DFT results

lanthanum oxide (C2/m), F_{O} (6-fold site), (11-20)-oriented, in-plane biaxial strain of -1%, 1 of 18 sites doped | vdW-DF-C09 | calculated widest gap near the Fermi level: 3.440 eV | calculated gap between filled and empty levels: 0.000 eV [observed: undoped La2O3 (P-3m1): band gap = 5.5 eV]
Ge5Si7 (Pm) | GFN1-xTB (tight binding) | calculated widest gap near the Fermi level: 0.279 eV | calculated gap between filled and empty levels: 0.279 eV
CdHgSSe (P3m1), neutral V_{Hg} (next to 3 S and 1 Se), simulation box of 36 atoms | HSE06 | calculated widest gap near the Fermi level: 0.848 eV | calculated gap between filled and empty levels: 0.000 eV
yttrium ruthenium iodide (Y6RuI10) (P-1) | HSE06 | calculated widest gap near the Fermi level: 1.652 eV | calculated gap between filled and empty levels: 0.705 eV
indium gallium aluminum arsenide (In2Ga3Al3As8) (R3m), C_{As} (site 5 of 8), x_C = 12.5% | r2SCAN | calculated widest gap near the Fermi level: 0.612 eV | calculated gap between filled and empty levels: 0.000 eV
enargite-type copper thiophosphate, Te_{Cu} (site 1 of 2), sublattice concentration 1/12 | HSE06 | calculated widest gap near the Fermi level: 1.050 eV | calculated gap between filled and empty levels: 1.050 eV | net spin moment of the cell: 1 μB | largest spin moment on one atom: 0.477 μB
MgZn5S5Se (Pm), Au_{Zn} (site 3 of 5), sublattice concentration 1/20 | HSE06 | calculated widest gap near the Fermi level: 2.098 eV | calculated gap between filled and empty levels: 0.615 eV | net spin moment of the cell: 1 μB | largest spin moment on one atom: 0.288 μB
wurtzite indium nitride, Se_{In}, sublattice concentration 1/24 | HSE06 | calculated widest gap near the Fermi level: 0.576 eV | calculated gap between filled and empty levels: 0.000 eV [observed: undoped InN (P63mc): band gap = 0.7 eV (photoluminescence)]
In7P4As2Sb (Imm2), Cd_{In} (site 6 of 7), sublattice concentration 1/14 | r2SCAN | calculated widest gap near the Fermi level: 0.305 eV | calculated gap between filled and empty levels: 0.000 eV
cadmium mercury zinc selenide (CdHgZn2Se4) (P1), neutral Cd_{Hg}, simulation box of 32 atoms | r²SCAN+D4 | calculated widest gap near the Fermi level: 0.823 eV | calculated gap between filled and empty levels: 0.823 eV
lead zinc sulfide (PbZn3S4) (P-43m) | TASK | calculated widest gap near the Fermi level: 1.957 eV | calculated gap between filled and empty levels: 1.957 eV
Cd5STe4 (I-4m2) | DD-r²SCANH | calculated widest gap near the Fermi level: 1.742 eV | calculated gap between filled and empty levels: 1.742 eV
zinc silicate-V, Ge_{Si}, sublattice concentration 1/4 | HISS | calculated widest gap near the Fermi level: 5.051 eV | calculated gap between filled and empty levels: 5.051 eV [observed: undoped Zn2SiO4 (willemite, R-3): band gap = 5.4 eV]
MgIn2Se4 (P-42m), neutral In vacancy, 28-atom cell | TASK | calculated widest gap near the Fermi level: 1.254 eV | calculated gap between filled and empty levels: 0.000 eV
ScSi2TaO8 (I-4), neutral O_{i}, simulation box of 24 atoms | HSE06 | calculated widest gap near the Fermi level: 5.063 eV | calculated gap between filled and empty levels: 5.063 eV
potassium chromium oxide (K2Cr3O10) (P21/c), neutral V_{O} (site 9 of 10), simulation box of 60 atoms | LDA | calculated widest gap near the Fermi level: 1.822 eV | calculated gap between filled and empty levels: 1.822 eV